First-principles data

Ga₂MgSe₂STe (space group P1)
functional: PBEsol
polycrystalline shear wave velocity: 2.013 km s⁻¹
elastic-constant Debye temperature T_D: 225.8 K

CdCaAsH (space group P6₃mc), using the CaCdPH cell parameters
functional: PBEsol
calculated minimum direct band gap: 1.520 eV

PbGe₃ (space group R3̄m)
functional: LDA
elastic constant C33: 113.5 GPa
elastic constant C44: 31.00 GPa
polycrystalline Poisson's ratio ν (Hill average): 0.247
longitudinal acoustic velocity (polycrystalline average): 3.843 km s⁻¹
polycrystalline shear wave velocity: 2.227 km s⁻¹
elastic-constant Debye temperature T_D: 250.1 K

IrLaP (space group I4₁md)
functional: PBEsol+SOC
calculated VBM–CBM gap: 0.0 eV
measured: band gap 0 eV (a metal, no gap)

LiZn2GaS4 (space group I-42m)
functional: HSE06
elastic constant C13: 50.62 GPa
elastic constant C33: 86.82 GPa
elastic constant C44: 42.40 GPa
polycrystalline Poisson's ratio ν (Hill average): 0.291
longitudinal acoustic velocity (polycrystalline average): 5.370 km s⁻¹
polycrystalline shear wave velocity: 2.915 km s⁻¹

CaBiO2Cl (space group P21/m)
functional: LDA
calculated VBM–CBM gap: 3.4 eV

SnAgBa (space group P6̄m2)
functional: SevenNet-0 (machine-learned potential)
remark: doubtful: it relaxed to a cell whose proportions differ from the given one's by over 8%; without LO-TO splitting
maximum zone-center phonon frequency (no LO-TO splitting): 124 cm-1

Al₂InN₃ (space group Imm2), biaxial ε_∥ = +1.2%, (001) plane
functional: revPBE0
calculated minimum direct band gap: 3.700 eV

ordered Sn₀.₂₅Ge₀.₁₂₅Si₀.₆₂₅ (space group P3m1), biaxial ε_∥ = -0.8%, (0001) plane
functional: r²SCAN
remark: without LO-TO splitting
maximum zone-center phonon frequency (no LO-TO splitting): 462 cm-1

Pd₂ZrLaSb₂ (space group P3̄m1)
functional: r²SCAN
D(E) averaged from about 0.2 eV below to about 0.2 eV above E_F: 0.518 states/eV per atom

CdSiN₂ (space group I4̄2d), under an applied pressure of 8 GPa
functional: r²SCAN
cell volume per atom: 11 Å^3/atom

In₂ScRbI₆ (space group R3), using the RbYIn₂I₆ cell parameters
functional: HISS+SOC
calculated VBM–CBM gap: 3.1 eV

Al4BAs5 (space group R3m)
functional: optB86b-vdW
remark: doubtful: it includes the strain energy of another functional's geometry
heat of formation: -0.3 eV/atom

MgAlGaO4 (space group Cmc21)
functional: r2SCAN+rVV10
cell volume per atom: 9 Å^3/atom

CdZnSn2Sb4 (space group I-4)
functional: HSE06
cell volume per atom: 33 Å^3/atom

ordered Sc₀.₅In₀.₂₅Al₀.₂₅N (space group Cmmm)
functional: PBEsol
remark: doubtful
ε_s: 45

Ti₃S (space group R3̄c)
functional: PBEsol
D(E) averaged from about 0.2 eV below to about 0.2 eV above E_F: 0.978 states/eV per atom

Cr₇Ge (space group Pm3̄), biaxial ε_∥ = +1%, (001) plane
functional: HSE06
remark: without LO-TO splitting
maximum zone-center phonon frequency (no LO-TO splitting): 337 cm-1

Cd2Mg5Te7 (space group R3m)
functional: LDA
calculated VBM–CBM gap: 1.5 eV

ZnKCl₃ (space group Cmc2₁)
functional: LDA
remark: doubtful: it includes the strain energy of another functional's geometry
heat of formation: -1.6 eV/atom

GeSe₂ (space group Fdd2)
functional: HSE06
calculated VBM–CBM gap: 2.3 eV
measured: GeSe2 (amorphous): optical gap 2.18 eV (298 K, Tauc gap)

BAl₃P₃Sb (space group Amm2)
functional: HSE06
m_e*: 0.34 m_e

WC-type ZrSe
functional: r²SCAN
D(E) averaged from about 0.2 eV below to about 0.2 eV above E_F: 0.091 states/eV per atom

AgMgCsSe₂ (space group Cmme)
functional: SevenNet-0 (machine-learned potential)
compression modulus: 15 GPa

HfLaN₂I (space group P2₁/m), under an applied pressure of 2 GPa
functional: PBEsol
calculated VBM–CBM gap: 1.7 eV

B20 RuSi, -3% equibiaxial strain in (111), other strain components zero
functional: PET-MAD-S 1.6 (machine-learned potential)
remark: without LO-TO splitting
maximum zone-center phonon frequency (no LO-TO splitting): 440 cm-1

3R graphite (C), under an applied pressure of 1.5 GPa
functional: mBJ
calculated VBM–CBM gap: 0.0 eV
measured: C (diamond, Fd-3m) at ambient pressure: band gap 5.5 eV

Ba₂H₃Cl (space group P3̄m1)
functional: SevenNet-0 (machine-learned potential)
lowest q = 0 optical phonon frequency ν_opt (minus sign if imaginary): 77.43 cm-1

NaDyS2 (space group R-3m), +1% biaxial strain in the (11-20) plane
functional: r2SCAN+SOC
net magnetization: 1.2 μB/atom

ordered TlCd₀.₅Zn₀.₅F₃ (space group P4/mmm)
functional: r²SCAN
cell volume per atom: 16 Å^3/atom

Ga₃La₂C (space group Imm2)
functional: PBEsol
heat of formation: -0.3 eV/atom

NiGe (space group P2₁3)
functional: r²SCAN
cell volume per atom: 13 Å^3/atom
measured: NiGe (Pnma): volume 13.40 Å³/atom (diffraction)